DFT results

TiS in R-3m by DFT-PBEsol (remark: doubtful: it includes the strain energy of another functional's geometry) => enthalpy of formation -1.50 eV/atom; vs experiment: TiS (hexagonal, P63/mmc): formation enthalpy -269 kJ/mol (298 K)
Bi2SeTe2 in R3m by r2SCAN+D3(BJ) => enthalpy of formation -0.31 eV/atom; vs experiment: Bi2SeTe2 (R-3m): formation enthalpy -102 kJ/mol (at 298 K, by electromotive force measurements)
Sc2InAlO6 (scandium indium aluminum oxide) in R3 by DFT (LDA) (remark: doubtful: it includes the strain energy of another functional's geometry) => enthalpy of formation -3.30 eV/atom
GeSc2S2Te2 in I-4m2 by DFT-PBE => enthalpy of formation -0.96 eV/atom
Al5P3As2 in I-4m2 by DFT-PBE => enthalpy of formation -0.57 eV/atom
W2CrO9 (tungsten chromium oxide) in P4/mmm by DFT-PBEsol => enthalpy of formation -1.86 eV/atom
CaPbSn2O6 (calcium lead tin oxide) in P4/mmm by MACE-MPA-0 (machine-learned potential) => enthalpy of formation -1.87 eV/atom
Tb-Cr-Ag compound Tb3Cr3Ag in Pnma by DFT-PBE => enthalpy of formation 0.35 eV/atom